Computed values

orthorhombic Hf-Pd-Ag compound Hf4PdAg in Cmmm by r2SCAN+SOC -> volume 20 A^3/atom
ZnAl2Se4 in I-42m by DFT-HSE06 -> theoretical energy gap 3.1 eV [measured: ZnAl2Se4 (I-4): band gap = 3.52 eV (13 K, optical energy gap)]
rhombohedral Tl3VSeS3 in R3m by DFT-r2SCAN (remark: doubtful) -> me* 1.31 m0
K2NiF6 in Fm-3m by DFT-r2SCAN -> lowest optical phonon frequency at Γ (imaginary shown as negative) 86.68 1/cm
CsCaAs in P4/nmm by DFT-r2SCAN -> theoretical energy gap 2.0 eV
Cd2RuZn3 in R-3m by DFT-HSE06 -> D(E) averaged from about 0.4 eV below to about 0.4 eV above EF 0.306 states/eV per atom, maximum zone-centre vibrational frequency of the computational cell 288.2 1/cm
tetragonal CaIr2BP in I4mm by PET-OMat-S (machine-learned potential) -> Voigt–Reuss–Hill shear modulus 68.51 GPa, Young's modulus (Voigt–Reuss–Hill average) 159.6 GPa, C11 298.6 GPa, C12 129.6 GPa, C13 30.52 GPa, C33 45.90 GPa
monoclinic Ba2Cu3AgO4 (barium copper silver oxide) in C2/m by DFT-HSE06 -> avg. distance from Cu to its 2 NNs 1.831 Å, avg. distance from Ag to its 2 NNs 2.090 Å
Cu2CdHfSe2Te2 in Fmm2 by DFT-r2SCAN -> theoretical energy gap 0.9 eV
tetragonal Na2KPO4 in I-42m by DFT-r2SCAN -> ΔEf -2.4 eV atom⁻¹
tetragonal V-Ni compound V2Ni3 in I4/mmm by DFT-PBEsol -> ΔEf -0.2 eV atom⁻¹
trigonal HfZrPtSe6 (hafnium zirconium platinum selenide) in P3m1 by sX-LDA (remark: doubtful: the gap is so narrow that the bands may be crossed or inverted) -> theoretical minimum vertical band gap 1.083 eV
cubic SrCaGe (strontium calcium germanide) in F-43m by PET-OMat-S (machine-learned potential) (remark: without LO-TO splitting) -> highest Γ-point phonon frequency 152 1/cm
orthorhombic Ta-Pt-Pd compound Ta2PtPd in Amm2 by MACE-MPA-0 (machine-learned potential) (remark: without LO-TO splitting) -> highest Γ-point phonon frequency 177 1/cm
rhombohedral aluminium carbide, +1.8% shear strain between [0001] and [11-20] by PBEsol0 -> theoretical energy gap 2.8 eV [measured: unstrained Al4C3 (R-3m): band gap = 3.0 eV (approximate value)]
orthorhombic ordered SnS1.5Se0.5 in Ima2, -1% biaxial strain in the (001) plane by DFT-r2SCAN (remark: without LO-TO splitting) -> highest Γ-point phonon frequency 317 1/cm